DFT results

NbO (Pm-3m), +3% biaxial strain in the (110) plane by r2SCAN+D3(BJ) => average volume per atom 12.9 A^3/atom; vs experimental value: unstrained NbO (Pm-3m): volume = 12.44 Å³/atom (diffraction)
BiY6O12 (R-3, No. 148), ε_[0001] = -0.8%, uniaxial by HISS => average volume per atom 13.7 A^3/atom